Calculated properties

- cubic ZrTiZn₄ (F4̄3m), Ti_Zr⁰, relative to the pure elements, supercell of 24 atoms: optB88-vdW (remark: doubtful: it includes the strain energy of another functional's geometry) formation enthalpy 0.3 eV
- rhombohedral titanium(IV) telluride (R3̄m), atomically thin sheet, 4 layers thick: r²SCAN calculated band gap 0.0 eV [measured: bulk TiTe2 (P-3m1): band gap 0 eV (metallic, no gap)]
- monoclinic Ag₂CoAlS₄ (C2): MACE-MPA-0 (machine-learned potential) average volume per atom 21 Å³/atom
- PtNi3Cu2Al4 (P3m1): PET-OMat-S (machine-learned potential) (remark: without LO-TO splitting) highest phonon wavenumber at q = 0 (without LO–TO splitting) 378 cm-1